Calculated properties

cubic cadmium(II) sulfide (F-43m, no. 216) by PET-OMAD-S (machine-learned potential) => G_H 16.51 GPa, Hill-averaged Young's modulus 45.37 GPa, elastic stiffness coefficient c11 72.12 GPa, elastic stiffness coefficient c12 53.97 GPa, elastic stiffness coefficient c44 24.63 GPa, ν_H 0.374 [experiment: CdS (hexagonal, P63mc): shear modulus = 15 GPa (293 K, polycrystal average from single-crystal data), Young's modulus = 42 GPa (polycrystal, 293 K), Poisson's ratio = 0.38 (polycrystal, 293 K)]
wurtzite indium(III) nitride, at 1.5 GPa by PET-OMAD-S (machine-learned potential) => G_H 48.41 GPa, Hill-averaged Young's modulus 129.9 GPa, elastic stiffness coefficient c11 206.2 GPa, elastic stiffness coefficient c12 110.6 GPa, elastic stiffness coefficient c13 94.77 GPa, elastic stiffness coefficient c33 220.9 GPa [experiment: InN (P63mc): C11 = 225 GPa (film, grazing-incidence inelastic x-ray scattering), C13 = 108 GPa (film, grazing-incidence inelastic x-ray scattering), C33 = 265 GPa (film, grazing-incidence inelastic x-ray scattering); InN (wurtzite, P63mc) at ambient pressure: C12 = 104 GPa (300 K)]
1T-tin(IV) sulfide by PBE+D3(BJ) => G_H 23.48 GPa, Hill-averaged Young's modulus 57.97 GPa, elastic stiffness coefficient c11 126.9 GPa, elastic stiffness coefficient c12 33.09 GPa, elastic stiffness coefficient c13 14.24 GPa
LuPd3 (Pm-3m) by PET-OMAD-S (machine-learned potential) => G_H 72.45 GPa, Hill-averaged Young's modulus 187.8 GPa, elastic stiffness coefficient c11 209.9 GPa, elastic stiffness coefficient c12 124.8 GPa, elastic stiffness coefficient c44 103.4 GPa, ν_H 0.296